rock-salt BaTe in Fm-3m, +0.75% uniaxial strain along [110] by rSCAN => direction-averaged hole mass mh (harmonic mean) 0.410 mₑ, energy relative to the unstrained structure 0.262 meV per atom, uniaxial normal stress (compression negative) 0.278 GPa
2H-LiNbS2 in P63/mmc, at 3 GPa by TASK => direction-averaged hole mass mh (harmonic mean) 0.505 mₑ
zinc germanium dinitride in R-3m, no. 166 by WC => direction-averaged hole mass mh (harmonic mean) 0.623 mₑ
zinc-blende beryllium telluride, +2% uniaxial strain along [111], other dimensions held by GGA-PBEsol => direction-averaged hole mass mh (harmonic mean) 0.283 mₑ, energy relative to the unstrained structure 3.151 meV per atom, uniaxial normal stress (compression negative) 2.465 GPa
hexagonal Li3P in P63/mmc, +1% biaxial strain in the (11-20) plane by GGA-PBE => direction-averaged hole mass mh (harmonic mean) 0.618 mₑ
rhombohedral lanthanum gallium oxide by GGA-PBE (remark: doubtful) => direction-averaged hole mass mh (harmonic mean) 1.293 mₑ
Al2 Ga1 N1 P2 in I-4m2, no. 119 by PBEsol+D3(BJ) => direction-averaged hole mass mh (harmonic mean) 0.254 mₑ
alpha-alane (aluminium hydride), at 20 GPa by GGA-PBEsol => direction-averaged hole mass mh (harmonic mean) 0.589 mₑ, G_VRH 79.81 GPa, VRH Young's modulus 195.4 GPa, C11 221.7 GPa, C12 52.91 GPa
B1 magnesia, +1.6% uniaxial strain along [001], other dimensions held by rev-vdW-DF2 => direction-averaged hole mass mh (harmonic mean) 0.849 mₑ, energy relative to the unstrained structure 2.022 meV per atom, uniaxial normal stress (compression negative) 4.172 GPa
zinc-blende boron nitride, -1% biaxial strain in the (110) plane by WC => direction-averaged hole mass mh (harmonic mean) 0.524 mₑ, energy relative to the unstrained structure 4.039 meV per atom, avg. in-plane stress (+ = tension) -10.69 GPa
wurtzite aluminium nitride in P63mc, no. 186, -2.25% biaxial strain in the (0001) plane by AM05 => direction-averaged hole mass mh (harmonic mean) 0.844 mₑ, energy relative to the unstrained structure 15.66 meV per atom, avg. in-plane stress (+ = tension) -11.07 GPa
Si2N2O in Cmc21, at 8 GPa by GGA-PBEsol => direction-averaged hole mass mh (harmonic mean) 1.510 mₑ, G_VRH 89.73 GPa, VRH Young's modulus 206.4 GPa, Poisson's ratio (Voigt–Reuss–Hill average) 0.150, longitudinal sound speed in the polycrystalline material 8.541 km s⁻¹ [expt.: Si2N2O (Cmc21) at ambient pressure: shear modulus 90.6 GPa (polycrystal, 100% dense, ultrasonic pulse-echo overlap and resonance), Young's modulus 216.5 GPa (polycrystal, 100% dense, ultrasonic pulse-echo overlap and resonance), Poisson's ratio 0.2 (ceramic, hot-pressed)]
rock-salt lithium chloride in Fm-3m, no. 225, +2.4% biaxial strain in the (001) plane by r²SCAN (remark: doubtful) => direction-averaged hole mass mh (harmonic mean) 1.150 mₑ
3C-carborundum, -3.6% biaxial strain in the (001) plane by PBEsol+D3(BJ) => direction-averaged hole mass mh (harmonic mean) 0.533 mₑ [expt.: unstrained SiC (3C, F-43m): hole mass 0.45 m_e]
caesium silver antimony chloride double perovskite in Fm-3m, no. 225, at 6 GPa by LDA => direction-averaged hole mass mh (harmonic mean) 0.304 mₑ
Rb2Te in Fm-3m, on the lattice of Rb2Se by GGA-PBE (remark: doubtful) => direction-averaged hole mass mh (harmonic mean) 1.898 mₑ